We ran PET-OMAD-S (machine-learned potential) on Ge (Ia-3) and found that its atomic volume is 20.9 Å^3/atom. In the lab, Ge (Fd-3m) shows a volume of 22.64 Å³/atom (298 K, diffraction).
When Al$_{4}$Ga$_{3}$InN$_{8}$ (P$\bar{4}$) is calculated with GGA-PBE, the atomic volume is 11.6 Å^3/atom.
When Ni$_{3}$O$_{8}$SiTiZn (R3m) is calculated with GGA-PBEsol, the atomic volume is 9.8 Å^3/atom.
When GeCSi10 (Cm) is calculated with GFN1-xTB (tight binding), the atomic volume is 20.3 Å^3/atom.
When TiSiC2 (P63mc) is calculated with SevenNet-0 (machine-learned potential), the atomic volume is 11.6 Å^3/atom.
We ran GFN1-xTB (tight binding) on ordered Si$_{0.5}$Ge$_{0.125}$Sn$_{0.375}$ (Pm) and found that its atomic volume is 25.1 Å^3/atom.
When I-Cu$_{2}$S$_{4}$W (I$\bar{4}$2m) is calculated with PET-OMAD-S+D3(BJ) (machine-learned potential), the atomic volume is 19.3 Å^3/atom.
We ran DFT-LDA on BiClO$_{2}$Sr (Cmcm) and found that its atomic volume is 19.0 Å^3/atom.
When TiNbO4 (I-4m2) is calculated with MACE-MPA-0 (machine-learned potential), the atomic volume is 12.5 Å^3/atom.
We ran r2SCAN meta-GGA on Bi$_{2}$Th (P4/nmm) and found that its atomic volume is 32.2 Å^3/atom. Measurements on Bi2Th (P4/nmm) find a volume of 31.27 Å³/atom (diffraction).
When Al$_{2}$LiNaO$_{12}$Si$_{4}$ (C2) is calculated with SevenNet-0 (machine-learned potential), the atomic volume is 10.3 Å^3/atom.
We ran SevenNet-l3i5 (machine-learned potential) on Ga4C (R-3m) and found that its atomic volume is 19.6 Å^3/atom.
We ran CHGNet 0.3.0 (machine-learned potential) on 4H-Ag (P6$_{3}$/mmc) and found that its atomic volume is 18.0 Å^3/atom. In the lab, it shows a volume of 18.04 Å³/atom (diffraction).
We ran r2SCAN meta-GGA on ordered Mg$_{0.5}$Hg$_{0.5}$Se (R3m) and found that its atomic volume is 27.9 Å^3/atom.
We ran PET-MAD-S 1.6+D3(BJ) (machine-learned potential) on Al$_{3}$GaN$_{2}$P$_{2}$ (Cmc2$_{1}$) and found that its atomic volume is 14.8 Å^3/atom.
We ran PBE+D3(BJ) on SnSSe (C2/m) and found that its atomic volume is 24.0 Å^3/atom.
We ran r2SCAN meta-GGA on GaB2Al3N6 (P31m) and found that its atomic volume is 8.9 Å^3/atom.
When C$_{3}$Hf$_{4}$N (Pm$\bar{3}$m) is calculated with GGA-PBEsol, the atomic volume is 12.0 Å^3/atom.
We ran SevenNet-l3i5 (machine-learned potential) on In$_{4}$Mn$_{3}$Ni$_{8}$Re (Pm$\bar{3}$m) and found that its atomic volume is 13.9 Å^3/atom.
When Mg3SSeTe (P3m1, #156) is calculated with PET-OMAD-S+D3(BJ) (machine-learned potential), the atomic volume is 26.1 Å^3/atom.
When Zr2SSe2Te (Pm) is calculated with PBE+D3(BJ), the atomic volume is 25.0 Å^3/atom.
We ran AM05 on α-quartz O$_{2}$Si (P3$_{2}$21) and found that its atomic volume is 12.3 Å^3/atom. In the lab, it shows a volume of 12.58 Å³/atom (298 K, diffraction).
We ran GGA-PBEsol on C$_{6}$Si$_{2}$TiW$_{3}$ (P31m) and found that its atomic volume is 12.0 Å^3/atom.
When Hf$_{2}$O$_{12}$Sr$_{4}$TiZr (P4/m) is calculated with MACE-MPA-0+D3(BJ) (machine-learned potential), the atomic volume is 13.4 Å^3/atom.